- trigonal Rb2NaMnH6 in P-3m1: r²SCAN volume 17.5 Å3/atom
- W2ReS4Se2 in Cm, sheet, 2 layers: SG4 density of electronic states g(E) within roughly 0.2 eV on either side of the Fermi level 0.551 states/eV per atom
- stannite-type Cu2ZnGeS4, Re substituting for Zn, site fraction 1/5: MS0 calculated max. energy gap near EF 0.552 eV, calculated energy of the lowest unoccupied state relative to the highest occupied state 0.000 eV; vs experimental value: undoped Cu2ZnGeS4 (stannite, I-42m): band gap 2.25 eV (300 K, direct)
- zinc blende LiCl, Pb substituting for Li, site fraction 1/27: PBEsol substitutional energy 4.59 eV
- orthorhombic TaNbNi in Fddd: MVS density of electronic states g(E) within roughly 0.4 eV on either side of the Fermi level 0.998 states/eV per atom
- orthorhombic In5PAs2Sb2 in Imm2, (100)-oriented surface, film 4.4 angstroms in thickness: LDA electron affinity 3.83 eV
- tetragonal ordered Ta2W0.5Mo2.5 in P4/mmm, (110)-oriented surface, film 9.0 angstroms in thickness: WC (remark: doubtful) density of electronic states g(E) within roughly 0.2 eV on either side of the Fermi level 0.727 states/eV per atom
- trigonal ordered Sn0.1875Ge0.75Si0.0625 in P3m1, neutral F interstitial, 48-atom cell, chemical potentials of the pure elements: HSE06 (remark: doubtful: it includes the strain energy of another functional's geometry) formation energy -2.24 eV
- monoclinic CoRh4PtNi2 in Cm: PET-OMat-S (machine-learned potential) bulk modulus B0 198 GPa
- hexagonal Ni3In2 in P6_3/mmc, (10-10)-oriented surface, film 9.0 angstroms in thickness: HSE06 calculated E_gap 0.00 eV
- triclinic Zn2BiVO6 in P-1, Ti substituting for Bi, site fraction 1/4: PBEsol (remark: doubtful) calculated max. energy gap near EF 2.230 eV; vs experimental value: undoped Zn2BiVO6 (P-1): band gap 2.4 eV (powder, diffuse reflectance)
- CsLi2Sb in Pmmn, (100) surface, 19.1 Å film: HSE06 average nearest-neighbor distance ⟨dNN⟩ 2.955 Å, z_max − z_min of the slab's atomic positions 17.43 Å, closest atom–atom distance 2.618 Å
- hexagonal WMoRu3Co3 in P-6m2, Ni substituting for Ru, site fraction 1/9: WC (remark: doubtful: it includes the strain energy of another functional's geometry) substitutional energy -0.23 eV
- rhombohedral MgLa2MnO6 in R-3, Cu substituting for Mg, site fraction 1/4: SOGGA (remark: doubtful: it includes the strain energy of another functional's geometry) substitutional energy 4.79 eV
- RuTlOCl4, 2D sheet: HSE06 density of electronic states g(E) within roughly 0.4 eV on either side of the Fermi level 0.317 states/eV per atom
- ZrRh8Sb2 in Immm, (001) surface, 6.1 Å film: r²SCAN+SOC workfunction 4.76 eV
- monoclinic ZrSnO4 in C2/c: LDA (remark: doubtful: it includes the strain energy of another functional's geometry) ΔEf -2.80 eV atom⁻¹
- orthorhombic CdSn7O8 in Pmm2, 2D sheet, 1-layer slab: HSE06 calculated E_gap 2.31 eV
- rhombohedral Na2Li2SrP2 in R-3m, (11-20)-oriented surface, film 4.4 angstroms in thickness: r²SCAN+D3(BJ)-ATM VBM depth below vacuum 2.91 eV
- monoclinic CePd2Al3In5 in Cm: PET-OMat-S (machine-learned potential) ΔEf -0.36 eV atom⁻¹
- tetragonal MnFePd2Ni4 in P4/mmm, Cu substituting for Pd (next to 4 Fe and 8 Ni), doped with 12.5% copper and biaxially strained by +0.5% in the (001) plane: PBEsol density of electronic states g(E) within roughly 0.4 eV on either side of the Fermi level 0.815 states/eV per atom, net magnetic moment of the simulation cell (spin only) 37.64 μB, maximum site-projected spin moment 3.474 μB
- orthorhombic TiRuTaVO8 in Imm2: MACE-MPA-0 (machine-learned potential) (remark: doubtful: the cell and its end members may not have kept one structure) energy relative to the composition-weighted average of Ti2TaVO8 and Ru2TaVO8 in their Imm2 forms 22.55 meV atom⁻¹
- trigonal In6N5As in P31m: r²SCAN volume 17.3 Å3/atom
- monoclinic Bi2Sb2S3Te3 in P2/m: TASK calculated E_gap 0.58 eV
- TiZn3, slab cut parallel to the (0001) plane, ca. 8 Å thick: HISS calculated E_gap 0.00 eV
- trigonal Sr2Ni3 in P-3m1: PBEsol+DMFT maximum long-time d-shell magnetic moment in the paramagnetic phase 0.172 μB, largest instantaneous d-electron local moment 0.979 μB, m*/m_band 1.635
- rhombohedral Cd3Zn2S2Te3 in R3m, (11-20)-oriented surface, film 4.3 angstroms in thickness: r²SCAN+D3(BJ)+SOC (remark: doubtful: it includes the strain energy of another functional's geometry) surface energy per unit area 0.29 J/m²
- monoclinic Ag2GeTe3 in Cc, Nb substituting for Ge, site fraction 1/6: LDA (remark: doubtful: it includes the strain energy of another functional's geometry) substitutional energy 0.31 eV
- orthorhombic Ir2Si in Pnma, Co substituting for Ir (site 1 of 2), site fraction 1/16: MS0 density of electronic states g(E) within roughly 0.4 eV on either side of the Fermi level 0.475 states/eV per atom
- HfZrSSe3, neutral missing Zr atom in a sheet, 48-atom supercell: HSE06 (remark: doubtful) electron affinity 4.77 eV
- Cs2IrCl4Br2 in I4/mmm, (100) surface, 14.8 Å film: LDA workfunction 6.16 eV
- monoclinic Nb3WSe8 in Cm, 2D sheet, 1-layer slab: vdW-DF2 density of electronic states g(E) within roughly 0.2 eV on either side of the Fermi level 0.584 states/eV per atom